RhCo6Ni5 in P3m1 by DFT-PBE => volume per atom 11.3 Å³ per atom
Cs2TlBiBr6 in Fm-3m, +0.75% (001) biaxial strain by revPBE+D3(BJ) => calculated minimum direct energy gap 1.856 eV
Al2NP in P3m1, +2.4% uniaxial deformation along [1-100], cell otherwise fixed by PET-OMAD-S (machine-learned potential) => lowest zone-center optical phonon frequency (negative if imaginary) 141.2 cm-1
SnHfO3 in I4/m by DFT-PBEsol => conduction-band effective mass 0.41 m₀
PbGeSe2Te, 2D sheet by DFT-r2SCAN (remark: doubtful: it includes the strain energy of another functional's geometry) => heat of formation -0.12 eV/atom
Cu (copper) in Fm-3m by PET-OMAD-S (machine-learned potential) => bulk elastic modulus 152 GPa [measured: bulk modulus = 137.8 GPa]
Hf3Nb2C5 in R-3m, (0001) plane strained biaxially by +2.4%, remaining dimensions unchanged by DFT (LDA) => avg. NN distance r_NN 2.288 Å, min. Nb–1NN distance 2.258 Å, distance from Nb to its farthest first-shell neighbor 2.281 Å
delafossite copper indium oxide, +2.25% (11-20) biaxial strain by DFT-r2SCAN => volume per atom 14.0 Å³ per atom [measured: unstrained CuInO2 (R-3m): volume = 13.60 Å³/atom (diffraction)]
Ta2MoCo9 in R3m by EAM (force field) => elastic modulus C44 52.96 GPa
LaHgAl3 in I4mm by DFT-r2SCAN => volume per atom 21.8 Å³ per atom
HfNBr, sheet by DFT (LDA) => calculated minimum direct energy gap 1.960 eV
Pt2NiAg2Cu7 in Pmm2 by SevenNet-l3i5 (machine-learned potential) (remark: without LO-TO splitting) => ω_max(Γ) 236 cm-1
ordered Ge0.625Si0.375 in Cm, +1% (001) biaxial strain by DFT-r2SCAN => volume per atom 22.0 Å³ per atom
R8 Ge in R-3, +1% biaxial strain in the (0001) plane by PET-OMAD-S (machine-learned potential) => strain-induced change in total energy 1.502 meV/atom, average of the two in-plane principal stresses (tension taken as positive) 1.173 GPa
GeBiGaTe4 in I-4m2, on the lattice of GeBiSbTe4 by DFT-PBE (remark: doubtful) => electronic density of states near the Fermi level (within about 0.2 eV) 0.436 states/eV per atom
CoCl2 (cobalt(II) chloride), 2D sheet, uniaxially strained by -1.5% along a shortest lattice vector by DFT-r2SCAN => largest single-site spin moment (m_max) 2.627 Bohr magnetons, strain-induced change in total energy 1.253 meV/atom, 2D uniaxial stress σ (positive in tension) -0.629 N/m
RhGe (rhodium germanide) in P63mc by DFT-PBEsol => electronic density of states near the Fermi level (within about 0.2 eV) 0.521 states/eV per atom
La3ScBr3 in Pm-3m, using the La3GaBr3 cell parameters by DFT-PBE => avg. NN distance r_NN 3.073 Å, ⟨d⟩ from the Sc site to its 6 NNs 3.073 Å
In3GaAl2N6 in P3m1, -3% uniaxial deformation along [0001], cell otherwise fixed by DFT-PBEsol => hole effective mass m_h* harmonically averaged over directions 0.401 m₀, strain-induced change in total energy 11.45 meV/atom, σ (uniaxial, tension positive) -9.151 GPa
BeSc2P2S in P-6m2 by SCAN => calculated minimum direct energy gap 1.506 eV
InGa2Bi3 in P3m1, +2.25% (10-10) biaxial strain by DFT-PBE => lattice constant c 11.71 Å, calculated density 6.659 g/cm^3, avg. NN distance r_NN 2.845 Å, min. Bi–1NN distance 2.826 Å, distance from Bi to its farthest first-shell neighbor 2.997 Å, strain component in the direction normal to (10-10) -1.758 %
rocksalt vanadium monocarbide in Fm-3m, under an applied pressure of 3 GPa by GFN1-xTB (tight binding) (remark: without LO-TO splitting) => ω_max(Γ) 445 cm-1
TiO2 (titania) in P3221, uniaxial [1-100] strain of -1.6% by GFN1-xTB (tight binding) => hole effective mass m_h* harmonically averaged over directions 2.649 m₀, strain-induced change in total energy 0.629 meV/atom, σ (uniaxial, tension positive) -0.724 GPa [measured: unstrained TiO2 (anatase, I41/amd): hole mass = 0.8 m_e (298 K)]
NaAgSe in P4/nmm, -1.5% biaxial strain in the (001) plane by DFT (LDA) => strain-induced change in total energy 2.361 meV/atom, average of the two in-plane principal stresses (tension taken as positive) -1.203 GPa